Q: What does r²SCAN give for YSc3O6 (P21/m)?
A: The net magnetic moment is 0.00 μB per atom.

Task: estimate the r²SCAN result for ZrGeSb (P4/nmm).
Answer: net magnetic moment 0.00 μB per atom

Q: What does r²SCAN give for eta-carbide-type W3Fe3N?
A: The net magnetic moment is 1.07 μB per atom.
When it is measured, the saturation moment per atom is 0.326 μB (eta-6 carbide type, polycrystal, 5 K, SQUID magnetometry).

Task: estimate the r²SCAN result for langbeinite-type Na2Mg2(SO4)3.
Answer: net magnetic moment 0.00 μB per atom

Q: What does r2SCAN+U give for cubic Rb2KFeF6 (remark: the magnetic order is undecided)?
A: The net magnetic moment is 0.50 μB per atom.

Q: What does r²SCAN give for CaCu5 (P6/mmm, no. 191)?
A: The net magnetic moment is 0.00 μB per atom.

Q: What does r²SCAN give for Sr6Y2Al4O15 (C2)?
A: The net magnetic moment is 0.00 μB per atom.

Task: estimate the r²SCAN result for SnNbO4 (Cm, no. 8).
Answer: net magnetic moment 0.00 μB per atom

Q: What does r2SCAN+rVV10 give for Cs2MgSnTe4 (I-42m)?
A: The net magnetic moment is 0.00 μB per atom.

Task: estimate the r²SCAN result for Nb2Co (I4/mcm, no. 140).
Answer: net magnetic moment 0.00 μB per atom

Q: What does HSEsol give for pyrite-type CdSe2?
A: The net magnetic moment is 0.00 μB per atom.

Task: estimate the r2SCAN+rVV10 result for Pt2ZnGa (Fm-3m, no. 225).
Answer: net magnetic moment 0.00 μB per atom

Task: estimate the r²SCAN result for Pt (Im-3).
Answer: net magnetic moment 0.00 μB per atom

Q: What does r2SCAN+rVV10 give for HoFe2Ge2 (I4/mmm) (remark: 4f moments left out)?
A: The net magnetic moment is 1.05 μB per atom.
When it is measured, the saturation moment per atom is 1.94 μB (along c, 2 K, SQUID magnetisation at 55 kOe).

Task: estimate the r²SCAN result for Sc2Mg2Hf (I4/mmm, no. 139).
Answer: net magnetic moment 0.00 μB per atom

Q: What does r²SCAN give for Li5Ga6 (Cmmm)?
A: The net magnetic moment is 0.00 μB per atom.

Q: What does r²SCAN give for Ti4TaN4 (I4/m, no. 87)?
A: The net magnetic moment is 0.00 μB per atom.

Task: estimate the r²SCAN result for YScSe3 (Pnma, no. 62).
Answer: net magnetic moment 0.00 μB per atom

Q: What does r²SCAN give for SrCo2B2 (I4/mmm, no. 139)?
A: The net magnetic moment is 0.00 μB per atom.

Q: What does r²SCAN give for Sc3FeAl3Ge2 (P-62m, no. 189)?
A: The net magnetic moment is 0.00 μB per atom.

Task: estimate the optB86b-vdW result for ZrAu (Cmcm, no. 63).
Answer: net magnetic moment 0.00 μB per atom

Q: What does r²SCAN give for Ti5Re4Al (P4/m)?
A: The net magnetic moment is 0.00 μB per atom.

Task: estimate the r²SCAN result for hexagonal FeGe (P6/mmm, no. 191) (remark: the magnetic order is undecided).
Answer: net magnetic moment 0.00 μB per atom
In experiments on FeGe (P213), the net moment is 0.5 μB/atom (on a bulk sample).

Q: What does r2SCANh give for GaSb3O6 (Cmc21)?
A: The net magnetic moment is 0.00 μB per atom.

Task: estimate the r2SCAN+rVV10 result for Ti4CoSb2 (I4/mcm, no. 140) (remark: the magnetic order is undecided).
Answer: net magnetic moment 0.00 μB per atom

Task: estimate the r²SCAN result for orthorhombic MnCoSi.
Answer: net magnetic moment 1.32 μB per atom

Task: estimate the r²SCAN result for AlTi3N2 (P63/mmc).
Answer: net magnetic moment 0.00 μB per atom

Q: What does r2SCAN+U give for Ca14CuHgO16 (Pmmm, no. 47)?
A: The net magnetic moment is 0.00 μB per atom.

Task: estimate the HSEsol result for Rb2HgSnTe4 (I-42m, no. 121).
Answer: net magnetic moment 0.00 μB per atom

Q: What does r²SCAN give for orthorhombic TiNiSi (Pnma)?
A: The net magnetic moment is 0.00 μB per atom.

Task: estimate the HSE result for La2Bi4O9 (C2, no. 5).
Answer: net magnetic moment 0.00 μB per atom

Task: estimate the r2SCAN+U result for Y2CrSbO7 (Imma, no. 74) (remark: the magnetic order is undecided).
Answer: net magnetic moment 0.27 μB per atom
Experiment gives Y2CrSbO7 (pyrochlore, Cr/Sb disordered, Fd-3m) a saturation moment per atom of 0.2355 μB (powder, in a saturating field, SQUID magnetometry).